First-principles data

| Crystal | Symmetry | Case | Functional | Remark | Result | observed |
|---|---|---|---|---|---|---|
| ordered Al0.75Ga0.25Sb | P-43m | - | PBE0 | doubtful: it includes the strain energy of another functional's geometry | mixing enthalpy with respect to F-43m GaSb and F-43m AlSb 1.246 meV per atom | - |
| AlMoB MAB phase(001) slab | - | film 7.7 angstroms in thickness | r2SCAN | doubtful: the k-mesh, or the interpolation on it, may be too coarse | vacuum work function 4.40 eV | - |
| Re2Na2AsP | P4mm | S atom occupying a P lattice site, +3% biaxial strain in the (001) plane, 1/4 doping | LDA | - | density of states N(E) averaged over approximately EF ± 0.4 eV 0.550 states/eV per atom | - |
| TaC | F-43m | - | revPBE | - | density of states N(E) averaged over approximately EF ± 0.2 eV 0.355 states/eV per atom; ⟨vF⟩ 6.987 10⁵ m/s | - |
| Cu2Sb-type AlMnGe(100) slab | P4/nmm | film 5.8 angstroms in thickness | LDA | - | magnetic moment per atom 0.85 μB/atom | - |
| Si7C | P-43m | P atom occupying a C lattice site, on 1 of 4 sublattice sites | r2SCAN | doubtful: it includes the strain energy of another functional's geometry | substitutional energy -1.47 eV | - |
| ordered Ta0.5Nb0.5Co2 | F-43m | Mo atom occupying a Ta lattice site, on 1 of 4 sublattice sites | PBEsol | - | density of states N(E) averaged over approximately EF ± 0.4 eV 1.489 states/eV per atom; near-EF spin polarization -4.61 % | - |
| Al2YN3 | Cmc2_1 | neutral Li in an interstitial position, 36-atom supercell, referenced to the pure elements | PBE | doubtful: it includes the strain energy of another functional's geometry | defect formation enthalpy ΔHf 2.25 eV | - |
| LiGeNbO5 | Pnma | neutral Li-on-Nb antisite, 32-atom cell | BLYP | - | total magnetic moment per cell 4 Bohr magnetons; largest local spin magnetic moment μ_spin 1.298 Bohr magnetons | - |
| ZnCuSe2(11-20) slab | R3m | film 3.9 angstroms in thickness | PBEsol | - | density of states N(E) averaged over approximately EF ± 0.2 eV 0.857 states/eV per atom | - |
| B2 RuAl | Pm-3m | - | PBE+SOC | - | calculated energy band gap 0.00 eV | band gap = 0 eV (metallic, no gap) |
| AlN | - | atomically thin sheet | RPBE | - | electron affinity 1.54 eV | - |
| Ni2CaSi2(100) slab | I4/mmm | film 6.0 angstroms in thickness | PBE | - | density of states N(E) averaged over approximately EF ± 0.2 eV 0.552 states/eV per atom | - |
| Mg2Hg2TeSe3 | R3m | Br substituting for Se (site 2 of 3), 1 in 12 | LDA | - | calculated widest band gap in the vicinity of the Fermi level 0.208 eV; calculated E_LUMO − E_HOMO 0.000 eV | - |
| Ga6TeSe2S3 | - | atomically thin sheet | LDA | doubtful | electron affinity 4.26 eV | - |
| MoNiSi | F-43m | (110) surface, 7.9 Å film | PBE | - | vacuum work function 4.69 eV | - |